| Crystal | Symmetry | System | Theory | Remark | ΔHf [eV per atom] | expt. |
|---|---|---|---|---|---|---|
| o-Ni₄B₃ | - | - | r2SCAN-L | - | -0.24 | formation enthalpy = -179.1 kJ/mol (orthorhombic, 298 K) |
| B2 ScCu | - | - | BEEF-vdW, with its ensemble's spread | - | -0.29 | - |
| Cs₂ZnGe₃Te₈ | #19 | - | optB86b-vdW | - | -0.40 | - |
| Zr₅Pb₃ | #193 | - | DFT-r2SCAN | - | -0.36 | formation enthalpy = -404.8 kJ/mol (high-temperature direct synthesis calorimetry) |
| gillespite I (BaFeSi₄O₁₀) | - | - | optB88-vdW | - | -2.79 | - |
| CdCl2-type MnCl₂ | - | cell and atomic positions from r²SCAN+U+rVV10 | RPA | from α-Mn and Cl₂ molecules | -1.66 | formation enthalpy = -481 kJ/mol (trigonal, 298 K) |
| orthorhombic GdScO₃ | - | - | BEEF-vdW | - | -3.55 | - |
| defect chalcopyrite ZnGa₂Se₄ | - | - | SCAN | - | -0.70 | - |